Li2Ba2BiAs in P-6m2 by MS2 → computed smallest direct gap 0.775 eV
ordered Rb2Se0.5Te0.5 in R-3m, -2.4% (11-20) biaxial strain by hybrid DFT (HSE06) → computed smallest direct gap 2.699 eV, energy relative to the unstrained cell 3.982 meV/atom, mean in-plane stress, positive in tension -0.567 GPa
HgZn4S5 in I-4 by r2SCAN0 → computed smallest direct gap 3.517 eV
MgHg3ZnTe5 in R3m, under uniaxial strain of -1.2% in the [11-20] direction by DFT-PBEsol (remark: doubtful: the gap is so narrow that the bands may be crossed or inverted) → computed smallest direct gap 0.140 eV
ordered Cd0.25Zn0.75Se in Amm2 by HISS → computed smallest direct gap 2.537 eV [measured: Cd0.25Zn0.75Se (alloy, F-43m): band gap 2.46 eV (film, 15 K, photoluminescence)]
CaNbNO2 in P4mm by TPSSh → computed smallest direct gap 2.967 eV
In3PSb2 in Imm2 by PBE0-1/3+SOC → computed smallest direct gap 1.288 eV
GaSiS in R-3m, lattice fixed to that of GaGeS by r2SCAN+rVV10 → computed smallest direct gap 1.089 eV
Al5P3AsSb in R3m by GW (G0W0 from r2SCAN) → computed smallest direct gap 1.815 eV
Li2PdO2 in Immm by hybrid DFT (HSE06) → computed smallest direct gap 3.735 eV
HfPtPb in F-43m, lattice fixed to that of HfNiPb by hybrid DFT (HSE06) → computed smallest direct gap 2.544 eV
MgZnSeTe in R3m, -0.8% (0001) biaxial strain by DFT-PBEsol → computed smallest direct gap 1.518 eV
GaNbO4 in I-4, under uniaxial strain of -1% in the [110] direction by DFT-PBEsol → computed smallest direct gap 5.111 eV
ordered Mg0.75Zn0.25O in P4/nmm, -0.75% (001) biaxial strain by DD-RSH-CAM → computed smallest direct gap 7.021 eV
β-GaSe in P63/mmc, +1.5% uniaxial strain along [1-100] by rVV10 → computed smallest direct gap 0.244 eV [measured: unstrained GaSe (P63/mmc): smallest direct gap 1.97 eV (powder, diffuse reflectance)]
CsNa2BN2 in I4/mmm by PBEsol+D3(BJ) → computed smallest direct gap 2.732 eV
Al2In3Ga3N8 in P3m1 by hybrid DFT (HSE06) → computed smallest direct gap 1.421 eV
ordered Cd0.4Hg0.6Te in R3m by HISS → computed smallest direct gap 0.741 eV, hole mass (harmonic mean over directions) 0.124 m_e
MgCdSn2As4 in I-4 by LAK → computed smallest direct gap 0.856 eV
Ag2CdO4 in I41/a by DFT (r2SCAN) → computed smallest direct gap 1.133 eV
ordered Ga0.5Al0.5N in Pmmn, -3% (100) biaxial strain by evGW0@PBEsol → computed smallest direct gap 3.832 eV
NaCdGaTe3 in Cm by hybrid DFT (HSE06) → computed smallest direct gap 1.335 eV
In2GaAlN4 in P3m1 by LAK → computed smallest direct gap 1.140 eV
Mn2SnSe4 in P2/m by hybrid DFT (HSE06) → computed smallest direct gap 1.319 eV, largest spin moment on one atom 4.581 μB
Sr2Ca2As2S in I4/mmm by DFT (LDA) → computed smallest direct gap 0.844 eV
2H-SiC in P63mc, +1.6% uniaxial strain along [1-100] by hybrid DFT (HSE06) → computed smallest direct gap 4.976 eV [measured: unstrained SiC (3C, F-43m): smallest direct gap 6.0 eV (298 K)]
Sr2AlNbO6 in Fm-3m, +0.5% (110) biaxial strain by DFT (LDA) → computed smallest direct gap 2.999 eV
Hf2N2Se in P63/mmc by HSE12 → computed smallest direct gap 3.114 eV
MgAg2GeO4 in I-4 by DFT (LDA) → computed smallest direct gap 0.441 eV
ordered In0.5Al0.5Sb in P-4m2, +2% (001) biaxial strain by hybrid DFT (HSE06) → computed smallest direct gap 1.026 eV
Sn3S2Se4 in Cm, +1% (001) biaxial strain by PBEsol+D3(BJ) → computed smallest direct gap 0.726 eV
SnSSe in P21/m by hybrid DFT (HSE06) → computed smallest direct gap 1.703 eV